- Li2BaTe2 [P-3m1]: DFT (PBEsol) lowest optical phonon frequency at Γ (imaginary shown as negative) 68.21 cm-1, mean clamped-ion dielectric constant 5.829, mean κ_lat (T = 300 K) 5.009 W m-1 K-1, lattice thermal conductivity perpendicular to the c axis at 300 K 5.248 W m-1 K-1, c-axis κ_lat at 300 K 4.530 W m-1 K-1, isotropic average of the lattice thermal conductivity tensor at 300 K in the absence of isotopic disorder 5.178 W m-1 K-1
- CdSnGe2P4 [I-4]: hybrid DFT (HSE06) (remark: doubtful: it includes the strain energy of another functional's geometry) enthalpy of formation 0.08 eV/atom
- GdVO4 [P4/nbm], under uniaxial strain of -1% in the [110] direction: DFT (PBEsol) maximum site-projected spin moment 6.882 Bohr magnetons, energy relative to the unstrained structure 0.519 meV per atom, uniaxial tensile stress (negative in compression) -1.407 GPa
- cubic antiperovskite Mg3NSb, under an applied pressure of 6 GPa: DFT (PBEsol) cell volume per atom 15.3 A^3/atom
- HfW2SiC4 [P3m1]: DFT (r2SCAN) cell volume per atom 13.0 A^3/atom
- ReRh2 [Immm]: HISS lowest optical phonon frequency at Γ (imaginary shown as negative) 132.5 cm-1
- LaCuAs [P63/mmc], on the lattice of LaAgAs: hybrid DFT (HSE06) calculated E_gap 0.00 eV
- W8Hg [I4/mmm]: HISS mean density of states in a window of roughly ±0.2 eV centred on EF 0.499 states/eV per atom
- SrN3I [P2_1/m]: hybrid DFT (HSE06) (remark: doubtful) CBM effective mass 0.94 m0
- Hf2GaN [P63/mmc]: hybrid DFT (HSE06) stiffness matrix element C33 291.0 GPa, stiffness matrix element C44 124.8 GPa, Poisson's ratio νH in the Hill approximation 0.224, longitudinal sound velocity vl (polycrystalline) 5.246 km s⁻¹, isotropic aggregate VS 3.131 km s⁻¹, Debye characteristic temperature from elastic data 414.4 K
- In4Ni4Bi3Sb [P-43m]: hybrid DFT (HSE06) bulk modulus B0 84 GPa
- BiSb3S4Te2 [Cm]: r2SCAN+D3(BJ) (remark: doubtful: the cell and its end members may not have kept one structure) ΔH_mix relative to Bi2S2Te (R3m) and Sb2S2Te (R3m) -11.79 meV per atom
- ScInSb2Se6 [R3m]: r2SCAN+rVV10 CBM effective mass 0.48 m0
- Zr2PdSi2 [Immm]: hybrid DFT (HSE06) bulk modulus B0 163 GPa
- Zr5S2Se6Te2 [P3m1]: rVV10 enthalpy of formation -1.29 eV/atom
- NaAlHf2O6 [R3]: HISS+SOC bulk modulus B0 174 GPa
- Pd4Sn [Cmmm]: PET-OMat-S (machine-learned potential) lowest optical phonon frequency at Γ (imaginary shown as negative) 102.3 cm-1
- Mg2HfTiAg8 [Immm]: hybrid DFT (HSE06) mean density of states in a window of roughly ±0.4 eV centred on EF 0.340 states/eV per atom, ΔH_mix relative to MgTiAg4 (Cmmm) and MgHfAg4 (Cmmm) 0.725 meV per atom
- Hf2Sn [Cmmm], +1% (100) biaxial strain: r2SCAN+rVV10 cell volume per atom 21.4 A^3/atom
- AgAcPH [P4/nmm]: r2SCAN-L calculated minimum direct band gap 0.400 eV
- Ga3AlP2Bi2 [R3m]: DFT (PBEsol) enthalpy of formation -0.05 eV/atom
- LiZnPS4 [I-4]: MACE-MPA-0 (machine-learned potential) cell volume per atom 21.6 A^3/atom; vs observed: volume = 20.96 Å³/atom (diffraction)
- GaAl2BN4 [I-4], under an applied pressure of 2 GPa: HSE06+BSE refractive index at λ = 589 nm from the Bethe–Salpeter equation 2.279
- C2HgN2S2 [C2/m], under an applied pressure of 1 GPa: rVV10 cell volume per atom 18.7 A^3/atom; vs observed: C2HgN2S2 (C2/m) at ambient pressure: volume = 20.12 Å³/atom (diffraction)